Calculations on elpasolite K2NaScF6 with DFT (r2SCAN) yield an atomic volume of 15.0 Å³/atom. Experimentally, it has a volume of 15.20 Å³/atom (diffraction).
With r2SCAN+rVV10, we obtain for Ga7Te10 in R32 a maximum acousto-optic figure of merit M2 for longitudinal waves of 213.71 10⁻¹⁵ s³/kg, a highest value of the Brillouin figure n⁷p²/(ρv) of 2673 10⁻⁹ m² s/kg, a dn_avg/dP of 79.12 10⁻³ per GPa and a largest stress-optical coefficient of 25.34 per TPa.
With a fit to the RPA's screening (on r2SCAN's bands), we obtain for TiGeO4 in I41md a reciprocal screening length of 1.47 Å⁻¹.
Calculations on Sr2MnO4 in I4/mmm with r2SCAN+U yield an atomic volume of 12.8 Å³/atom. Measurements on it find a volume of 12.80 Å³/atom (diffraction).
Calculations on W17O47 in P2/m with r2SCANh yield a formation energy from the elements of -2.25 eV atom⁻¹.
With r2SCAN+rVV10, we obtain for ordered In0.875Al0.125P in F-43m a κL along a at 300 K (BTE, r2SCAN) of 35.34 W/m·K, a κL along b at 300 K (r2SCAN, phonon BTE) of 35.34 W/m·K, a c-axis lattice thermal conductivity at 300 K from the Boltzmann transport equation with r2SCAN of 35.34 W/m·K, a Λ at κ_cum/κL = 0.5 (r2SCAN phonon BTE, 300 K) of 469.5 nm, a direction-averaged phonon thermal conductivity of the isotopically pure crystal at 300 K from the Boltzmann transport equation with r2SCAN of 35.55 W/m·K and a Γ_4ph/Γ_total of heat-carrying phonons at 300 K (r2SCAN, BTE) of 19.2 %.
With a thermal average over PBEsol's bands (fitted to HSE06's, with spin-orbit coupling), we obtain for B3 MgSe a hole conductivity effective mass (HSE06 bands) of 1.373 mₑ.
Calculations on Ra4Ag2O7 in P21/c with r2SCAN+U yield a κph,a (300 K, r2SCAN+U BTE) of 2.01 W/m·K, a lattice thermal conductivity along the b axis at 300 K (BTE, r2SCAN+U) of 1.81 W/m·K, a κL along c at 300 K (r2SCAN+U, phonon BTE) of 1.81 W/m·K, a lattice thermal conductivity along the most conductive direction at 300 K (BTE, r2SCAN+U) of 2.04 W/m·K, a phonon mean free path at 50% cumulative lattice thermal conductivity at 300 K (BTE, r2SCAN+U) of 37.5 nm and a directionally averaged isotopically pure lattice thermal conductivity κ_lat at 300 K from the Boltzmann transport equation with r²SCAN+U of 1.89 W/m·K.
Calculations on CuIn2PSe2 in I-4m2 with DFT (r2SCAN) yield a calculated Kane parameter Ep for the transition across the lowest direct bandgap of 3.24 eV.
With hybrid DFT (HSE06), we obtain for defect chalcopyrite HgIn2Te4 a m*_DOS,e (HSE06) of 0.11 mₑ, a HSE06 conduction-band complexity factor of 0.9, a HSE06 electron effective mass along the lightest direction of 0.10 mₑ, a largest principal electron effective mass (HSE06) of 0.15 mₑ, a minimum same-k energy spacing from the lowest conduction band to the next near the conduction band minimum in HSE06 of 0.75 eV and an assured Fermi surface complexity factor for electrons from HSE06 of 0.9.
With DFT (r2SCAN), we obtain for Y2ThCo in Pnma an atomic volume of 26.9 Å³/atom.
Calculations on OsSbSe in P21/c (temperature: 300, mass of: Se, mass: 109.0) with Boltzmann equation in r2SCAN, with Se's mass set to 109 yield a share of κ_lat due to interband phonon tunnelling at 300 K (r2SCAN, Boltzmann equation, mass substitution on one element) of 0.45 %, a relative weight of four-phonon processes in the scattering of heat-conducting phonons at 300 K after changing the mass of one atomic species (r2SCAN Boltzmann transport) of 3.2 %, a Λ50 at 300 K (phonon BTE, r2SCAN, mass of one element changed) of 73.8 nm, a lattice thermal conductivity along the a axis at 300 K from the Boltzmann transport equation in r2SCAN with the atomic mass of one element changed of 21.97 W/m·K, a phonon thermal conductivity along the b axis at T = 300 K from r²SCAN Boltzmann transport calculations with the mass of one atomic species modified of 19.97 W/m·K and a c-axis lattice thermal conductivity at 300 K from the Boltzmann transport equation in r2SCAN with the atomic mass of one element altered of 21.67 W/m·K.